Computed values

compound, space group, case, method, computed band gap [eV], experiment
rhodochrosite (MnCO3), R-3c, -, HSEsol, 5.4, -
WSnS4, "Cmmm, No. 65", -, r²SCAN, 0.0, -
indium(III) oxide (In2O3), "P-3m1, No. 164", -, LDA, 0.6, In2O3 (Ia-3): band gap 2.8 eV (indirect)
tantala (Ta2O5), "Pmm2, No. 25", -2.4% uniaxial strain parallel to [010], PBE, 2.1, unstrained Ta2O5 (phase not stated): band gap 3.9 eV
HZO (HfZrO4), "Cmmm, No. 65", -, PBE, 3.5, -
Hf2ZrS6, "P-3m1, No. 164", -, PBE+D3(BJ), 0.7, -
Si6C5Ge, "P3m1, No. 156", under 4.5 GPa, AM05, 0.0, -
matlockite-type bismuth oxide iodide, -, -, GW (G0W0@PBE), 2.5, band gap 1.86 eV
4H-silicon carbide, "P63mc, No. 186", "(11-20) biaxial strain, ε∥ = +1.6%, ε⊥ = 0", HSE06, 3.0, "unstrained SiC (4H polytype, P63mc): band gap 3.26 eV"
zirconium tetrachloride (ZrCl4), "P2/c, No. 13", -, HSE06, 4.8, -
BaSrZr2O6, "P4/mmm, No. 123", -, LDA, 3.2, -
InAl3O6, "R3, No. 146", "(11-20) biaxial strain, ε∥ = +3%, ε⊥ = 0", HSE06@PBE, 4.9, -
L10 NiFe, -, +0.5% uniaxial strain parallel to [100], LDA (VWN), 0.0, -
WNbSe3Te, P3m1, -, rev-vdW-DF2, 0.0, -
MgZnGe2O6, "Pmc21, No. 26", -, HSE06@PBE, 3.8, -
MgSn2ZnO4, P4mm, -, HSE06@PBE, 1.9, -
germanium diselenide (GeSe2), -, nanosheet, PBE+SOC, 0.6, -
potassium hexabromoselenate (K2SeBr6), "Fm-3m, No. 225", +0.5% uniaxial strain parallel to [110], LDA, 1.2, -
palladium diantimonide (PdSb2), "Pa-3, No. 205", -, optB88-vdW, 0.0, "band gap 0 eV (a metal, no gap)"
tungsten dinitride (WN2), "P-6m2, No. 187", -1% uniaxial strain parallel to [1-100], PBEsol, 1.1, -
GeBi2Te4, -, nanosheet, PBEsol, 0.4, -
high tridymite (silica), -, -, GW (G0W0@PBE), 8.5, "SiO2 (quartz, P3121): band gap 9.0 eV (approximate)"
WMo2, Fmmm, +3% uniaxial strain along [001], PBEsol, 0.0, -
FeNiSn2, "P6/mmm, No. 191", under 6 GPa, PBE, 0.0, -
selenium (Se), "P3121, No. 152", -1% uniaxial strain parallel to [0001], HSE06, 1.1, "unstrained Se (hexagonal, P3121): band gap 1.74 eV (300 K)"
α-germanium nitride, -, (0001) in-plane biaxial strain of -1%, HSE06@PBE, 3.9, -
CaMn2As2, "P-3m1, No. 164", (0001) in-plane biaxial strain of -2%, PBEsol, 0.0, -
wurtzite indium arsenide, "P63mc, No. 186", -, PBE0, 1.3, "InAs (wurtzite, P63mc): band gap 0.48 eV (nanostructure, 10 K, polarized photocurrent spectroscopy)"
WPtS2Se2, C2/m, -, HSE03, 0.0, -
L12 La3In, Pm-3m, -1% biaxial strain in the (110) plane, r²SCAN, 0.0, "unstrained La3In (Pm-3m): band gap 0 eV (a metal, no gap)"
Ag3In3Sn2, "Pmm2, No. 25", under 2 GPa, LDA, 0.0, -
GeBi4Te7, "P-3m1, No. 164", -, rev-vdW-DF2, 0.4, "band gap 0.22 eV (0 K, intrinsic conductivity against temperature)"